First-principles data

V$_{2}$NbIr$_{3}$ (space group #123) by r2SCAN+SOC -> density of states within about 0.2 eV of the Fermi energy 0.989 states/eV per atom
Mo$_{2}$Ru$_{7}$Co (space group #156) by OFR2 -> density of states within about 0.2 eV of the Fermi energy 0.963 states/eV per atom, degree of spin polarisation around E$_{F}$ -2.60 %, highest spin moment of any atom 1.017 Bohr magnetons
Cu$_{2}$Ge (space group #225) by r2SCAN+rVV10 -> density of states within about 0.2 eV of the Fermi energy 0.368 states/eV per atom, mean carrier speed at the Fermi energy 10.78 10⁵ m/s
InAl$_{2}$NSb$_{2}$ (space group #8), on the lattice of InGa2NSb2 by MS-PBEl -> density of states within about 0.2 eV of the Fermi energy 0.163 states/eV per atom
full-Heusler Co$_{2}$FeAl by TM -> density of states within about 0.2 eV of the Fermi energy 0.215 states/eV per atom, mean carrier speed at the Fermi energy 7.256 10⁵ m/s, degree of spin polarisation around E$_{F}$ 94.00 %, highest spin moment of any atom 2.741 Bohr magnetons [expt.: CoFe0.5Al0.5 (Pm-3m): ordered moment = 2.68 μB (film, 10 nm, for Fe, 300 K, XMCD sum rules)]
TaPd7 (space group Fm-3m) by GGA-PBEsol -> density of states within about 0.2 eV of the Fermi energy 0.809 states/eV per atom
Ru$_{4}$IrRhSi$_{2}$ (space group #115) by vdW-DF2 -> density of states within about 0.2 eV of the Fermi energy 1.097 states/eV per atom
Nb$_{3}$VC$_{3}$ (space group #160) by MS2 -> density of states within about 0.2 eV of the Fermi energy 0.467 states/eV per atom
Ga$_{2}$In$_{2}$Se$_{3}$Te$_{3}$ (space group #10) by rVV10 -> density of states within about 0.2 eV of the Fermi energy 0.362 states/eV per atom, arithmetic mean of the Voigt and Reuss shear moduli 15.56 GPa, E$_{VRH}$ 41.08 GPa, isotropic Poisson ratio (VRH) 0.320
UPt$_{2}$Sn (space group #194), +2.4% biaxial strain in the (0001) plane by GGA-PBEsol -> density of states within about 0.2 eV of the Fermi energy 1.574 states/eV per atom, degree of spin polarisation around E$_{F}$ 39.48 %, highest spin moment of any atom 1.134 Bohr magnetons, strain energy E$_{s}$ 9.858 meV per atom, mean in-plane stress σ$_{∥}$ (positive = tensile) 3.217 GPa
MnCo$_{3}$Ni$_{2}$ (space group #38) by GGA-PBEsol -> density of states within about 0.2 eV of the Fermi energy 1.404 states/eV per atom, degree of spin polarisation around E$_{F}$ -6.44 %, highest spin moment of any atom 1.364 Bohr magnetons
AlNi (space group #12), +3% biaxial strain in the (001) plane by GGA-PBEsol -> density of states within about 0.2 eV of the Fermi energy 0.458 states/eV per atom, strain energy E$_{s}$ 20.34 meV per atom, mean in-plane stress σ$_{∥}$ (positive = tensile) 8.255 GPa
Ti2InTe4 (space group P2/m) by GGA-PBEsol (remark: doubtful) -> density of states within about 0.2 eV of the Fermi energy 0.654 states/eV per atom
ordered SnSe$_{0.5}$Te$_{0.5}$, two-dimensional crystal, on the lattice of Ge2SeTe by rev-vdW-DF2 -> density of states within about 0.2 eV of the Fermi energy 0.099 states/eV per atom
Nb$_{2}$MoAs$_{6}$ (space group #21) by r²SCAN -> density of states within about 0.2 eV of the Fermi energy 0.446 states/eV per atom
TaAuCu (space group #129) by GGA-PBEsol -> density of states within about 0.2 eV of the Fermi energy 0.391 states/eV per atom